First-principles data

* ZnMg$_{3}$C$_{4}$N$_{8}$ (R$\bar{3}$m): DFT (PBEsol) calculated band gap 2.4 eV
* Ta-Cr compound Ta$_{8}$Cr (I4/mmm): HISS calculated band gap 0.0 eV
* Na2PtTe2 (Cmc21), (100) surface, 7.8 Å film: DFT (PBEsol) calculated band gap 1.0 eV
* ZnInAsTe (R3m): r2SCAN meta-GGA calculated band gap 0.6 eV
* Nb-Cr-Mo compound Nb$_{2}$Cr$_{3}$Mo (R$\bar{3}$m): optB88-vdW calculated band gap 0.0 eV
* Ag6ZnSn2 (Immm): TM calculated band gap 0.0 eV
* HfTaNb$_{2}$C$_{4}$ (hafnium tantalum niobium carbide) (R3m): HSE06 hybrid DFT calculated band gap 0.0 eV
* Ga$_{3}$InAsSb$_{3}$ (010) (Cm), 8.3 Å thick film: HSE06 hybrid DFT calculated band gap 0.0 eV
* AlYCO (11$\bar{2}$0) (P6$_{3}$mc), 6.9 Å thick film: N12-SX calculated band gap 2.3 eV
* Ta5Cu (C2/m): HSE12s calculated band gap 0.0 eV
* HfS$_{2}$ (hafnium sulfide) (R$\bar{3}$m), two-dimensional (2D) nanosheet, N = 3 layers: GW (G0W0 from HSE06) calculated band gap 2.4 eV [experiment: bulk HfS2 (1T layered, P-3m1): band gap = 2.0 eV]
* LiInSi2O6 (C2/c), (001) surface, 5.1 Å film: HSE06 hybrid DFT calculated band gap 3.0 eV
* YAlSi (I41md), (110) surface, 5.7 Å film: HSEsol calculated band gap 0.0 eV
* AlCuSeTe (010) (Cc), 12.2 Å thick film: HSE06 hybrid DFT calculated band gap 2.2 eV
* K$_{2}$CuO$_{2}$ (potassium copper oxide) (I4/mmm): HSE06 hybrid DFT (remark: doubtful: the run may have ended in a false, metastable or unconverged electronic or spin state) calculated band gap 0.0 eV
* U$_{2}$O$_{2}$Cl$_{5}$ (Cmmm): r2SCAN meta-GGA (remark: doubtful) calculated band gap 0.0 eV
* hcp Sn (11$\bar{2}$0), 10.1 Å thick film: HSE06 hybrid DFT calculated band gap 0.0 eV [experiment: bulk Sn (α): band gap = 0.0 eV (300 K, direct)]
* Rb$_{2}$YScS$_{4}$ (rubidium yttrium scandium sulfide), (11$\bar{2}$0) thin film, roughly 8 angstroms thick: HSE12 calculated band gap 3.7 eV
* Ge3SiC4 (Cm), (010) surface, 9.8 Å film: DFT (PBEsol) calculated band gap 0.0 eV
* rock-salt ThC (Fm-3m), (001) surface, 10.6 Å film: HSE06 hybrid DFT calculated band gap 0.0 eV [experiment: bulk ThC (Fm-3m): band gap = 0 eV (a metal, no gap)]
* SnCsF$_{2}$Br (010) (Cm), 7.1 Å thick film: HSE06 hybrid DFT calculated band gap 4.1 eV
* K-Na-Bi compound K$_{2}$NaBi (P6$_{3}$/mmc): HISS calculated band gap 0.6 eV
* In$_{2}$CrO$_{6}$ (indium chromium oxide) (I$\bar{4}$2m): HSE06 hybrid DFT calculated band gap 3.1 eV
* Au-Cu-In-Sn compound Au$_{2}$Cu$_{3}$InSn$_{6}$ (R$\bar{3}$): DFT (PBEsol) calculated band gap 0.0 eV